## monoclinic Ag$_{2}$CO$_{3}$ [P2$_{1}$/m, no. 11], sheared by +3.6% between the [100] and [010] axes
GW (G0W0@PBEsol) results
computed band gap: 1.81 eV
experimental value: Ag2CO3 (P21/m): optical gap 2.36 eV (from a Tauc plot for an indirect gap, at an unstated temperature, by diffuse reflectance, on a powder)

## rhombohedral PbHgTe$_{2}$ [R$\bar{3}$m, no. 166], at a pressure of 3 GPa
LDA results
computed band gap: 0.00 eV

## monoclinic Zr$_{2}$Se$_{3}$Te [Cm, no. 8], -0.5% (100) biaxial strain
r²SCAN+D3(BJ) results
computed band gap: 0.00 eV

## orthorhombic LaOH [Fddd, no. 70], at a pressure of 3 GPa
r²SCAN+SOC results
computed band gap: 2.61 eV